Simulation summary

formula	symmetry	method	remark	average volume per atom [A^3/atom]	observed
InGa2TeSe2	Cm	r2SCAN+D3(BJ)	-	28.2	-
FePt2Ga	I4/mmm	MACE-MPA-0 (machine-learned potential)	-	14.6	-
Ba2La2SiGe3	Cm	MACE-MPA-0 (machine-learned potential)	-	29.9	-
CrRh3	P-6m2	PBEsol	-	13.0	-
LaRhGa	P4/nmm	PET-MAD-S 1.6 (machine-learned potential)	-	22.8	-
SrCd6ZnAg3	Amm2	PBEsol	-	21.3	-
Pd4InGa5	Cm	SevenNet-l3i5 (machine-learned potential)	-	17.6	-
MnPd4	I4/m	r²SCAN	not the ground state	15.0	-
Cd4LaLi	Pmma	r²SCAN	-	23.1	-
Ta3VMn4Co8	Pm-3m	PBEsol	-	12.4	-
Sc2TaC2	C2/c	HSE06	-	14.5	-
Zn2CdHg4STe6	Cm	PET-MAD-S 1.6 (machine-learned potential)	-	31.7	-
Ba6Al3GaGe2Si2	P1	PBEsol	-	30.6	-
Hf2IrAl8	P4/mmm	r²SCAN	-	16.8	-
Cu2SnTe3	Imm2	PET-OMat-S (machine-learned potential)	-	29.4	-
Mg2ZnHgTe4	Pm	PBEsol	-	32.2	-
In2VO5	Cmcm	SevenNet-0 (machine-learned potential)	-	13.7	In2VO5 (Pnma): volume = 11.62 Å³/atom (diffraction)
Rb2TeBr4I2	I4/m	HSE06	-	40.7	-
SrAs2Se2S2	P1	r²SCAN	-	28.3	-
Ta5W4Al	P4/mmm	EAM (force field)	-	17.1	-
Mg4Ce2PtCu	Pm	SevenNet-l3i5 (machine-learned potential)	-	22.8	-
HfZrTi2Sn2S12	P1	rev-vdW-DF2	-	21.8	-
BaSrGe2N4	I-4	r²SCAN	-	15.1	-
MgGa2SeSTe2	P1	r²SCAN	-	28.2	-